First-principles data

In experiments on Pt (Fm-3m), the work function is 5.4 eV ((110) face). GGA-PBEsol predicts that the (110) facet of Pt (platinum) (space group No. 139) (11.9 Å film) has a workfunction of 5.69 eV.
r²SCAN gives K substituting for Sr (7-fold site) in Sr4HgPb2 (space group R-3m) (1 in 16) a substitutional energy of 1.36 eV.
WC gives the (001) facet of ordered Ge0.4Si0.6 (space group No. 15) (12.4 Å film, hydrogen-capped) a valence band maximum below the vacuum level of 4.62 eV.
GGA-PBEsol predicts that Rb2VCl4Br2 (space group No. 139) has an average volume per atom of 27.8 Å³/atom.
PET-OMAD-S (machine-learned potential) predicts that Mg2Hf2Pt4Sb3As (space group C2) has an average volume per atom of 20.5 Å³/atom.
GGA-PBEsol predicts that the (110) surface of Ba2ZnIn (space group Fm-3m) (11.6 Å film) has a workfunction of 2.62 eV.
r²SCAN predicts that a neutral vacant P site (VP) (site 1 of 3) in In7GaP3As5 (space group No. 1) (32-atom cell, from the pure elements) has a defect formation enthalpy ΔH_f of 2.81 eV.
r2SCAN+SOC gives a neutral Ti-on-Al antisite (TiAl) in Ti2Pt2Cu2InAl (space group No. 115) (32-atom cell) a N(E) within ~0.4 eV of E_F of 0.408 states/eV per atom.
GGA-PBEsol gives the (001) facet of KAuS3 (space group No. 15) (6.9 Å film) a valence band maximum below the vacuum level of 4.82 eV.
GGA-PBEsol predicts that a neutral vacant N site (VN) (next to 1 Ga, 4 In and 1 Sc) in Sc2In3GaN6 (space group No. 12) (36-atom cell, from the pure elements) has a defect formation enthalpy ΔH_f of 1.64 eV.
LDA gives the (11-20) surface of La2AgIn3 (space group P3m1) (4.9 Å film) (remark: doubtful: it includes the strain energy of another functional's geometry) a surface energy γ of 1.14 J m⁻².
GGA-PBEsol predicts that CoPt2Al4 (space group No. 12) has an average volume per atom of 14.5 Å³/atom.
Measurements on bulk ZnSe0.5Te0.5 (alloy, F-43m) find a band gap of 2.3 eV. HISS gives the (010) facet of ordered ZnSe0.5Te0.5 (space group No. 8) (8.3 Å film) a theoretical band gap of 3.10 eV.
GGA-PBEsol predicts that a (10-11) film of Pd7Ag2 (about 11 Å thick ({311} on the underlying cubic axes), with Cd for the outermost Ag) has a nearest-neighbor distance averaged over all atoms of 2.697 angstrom, a vertical distance between the top and bottom atoms of 9.565 angstrom and a nearest-neighbour distance from a substitution site to the rest of the slab of 2.739 angstrom.
GGA-PBEsol predicts that CsCaSbCl6 (space group No. 149) has a heat of formation of -1.72 eV atom⁻¹.
GGA-PBEsol predicts that substitutional Pd on the Cu site (PdCu) (site 1 of 3) in AuCu6Sn5 (space group No. 187) (1 in 18) has a N(E) within ~0.4 eV of E_F of 0.360 states/eV per atom.
GGA-PBEsol predicts that Ba4SnGe3O12 (space group No. 1) has a reciprocal of the direction-averaged inverse hole effective mass of 2.789 m_e and an enthalpy of mixing ΔH_mix from the P212121 end members BaGeO3 and BaSnO3 of 13.34 meV atom⁻¹.
HSE gives the (110) facet of β-nickel diphosphate (14.9 Å film) (remark: not the ground state) a magnetization M of 0.36 Bohr magnetons per atom.
HSE predicts that Al substituting for Ga (site 3 of 4) in Ga8PAs7 (space group P2) (1 in 16) (remark: doubtful: it includes the strain energy of another functional's geometry) has a substitutional energy of -0.34 eV.
vdW-DF-cx gives a neutral vacant N site (VN) (2-fold site) in SrN6 (space group No. 70) (56-atom cell) a total magnetic moment per cell of 1 Bohr magnetons and a largest atomic spin magnetic moment of 0.389 Bohr magnetons.
HSE predicts that Ga substituting for Zn (4-fold site) in KZn4P3 (space group R-3m) (1 in 16) has a theoretical largest spacing between adjacent energy levels near the Fermi level of 0.407 eV and a theoretical HOMO-LUMO gap of 0.000 eV.
GGA-PBEsol predicts that a neutral Al vacancy (site 1 of 2) in In2AlN3 (space group R3) (24-atom cell) has a total magnetic moment per cell of 3 Bohr magnetons and a largest atomic spin magnetic moment of 0.558 Bohr magnetons.
PET-OMat-S (machine-learned potential) gives RbCaVI2Cl4 (space group No. 5) a bulk modulus K of 11 GPa.
MS1 gives Y6Ga2O (space group No. 225) a heat of formation of -0.87 eV atom⁻¹.
r²SCAN predicts that the (100) facet of RuNbO4 (space group No. 113) (9.6 Å film) has a nearest-neighbor distance averaged over all atoms of 1.902 angstrom, a slab thickness between the outermost nuclei of 9.416 angstrom and a shortest nearest-neighbor distance of 1.830 angstrom.
r²SCAN gives a two-dimensional structure of ScSeCl (space group No. 59) (1 layer) an effective mass of electrons of 1.41 m_e.
r2SCAN+rVV10 predicts that a neutral vacant Co site (VCo) in CoCNO2H5Cl2 (space group No. 15) (48-atom cell) has an avg. 1NN radial relaxation around the defect (+ outward, − inward) of 0.153 angstrom and a displacement d_max of the most displaced host atom of 0.447 angstrom.
r2SCAN+D3(BJ)-ATM gives a neutral vacant H site (VH) (next to 6 Rb) in ordered Rb0.75K0.25H (space group No. 221) (32-atom cell, from the pure elements) a defect formation enthalpy ΔH_f of 1.09 eV.
LDA predicts that ZrTa2Al4 (space group No. 139) has a N(E) within ~0.4 eV of E_F of 0.431 states/eV per atom.
PET-OMat-S (machine-learned potential) predicts that Eu4Zn7CuGa8 (space group No. 121) (remark: not the ground state) has a bulk modulus K of 56 GPa.
SOGGA11 predicts that Mg3V2O8 (space group R-3m) has a heat of formation of -2.22 eV atom⁻¹.
r²SCAN gives WPt5 (space group No. 65) an average volume per atom of 15.3 Å³/atom.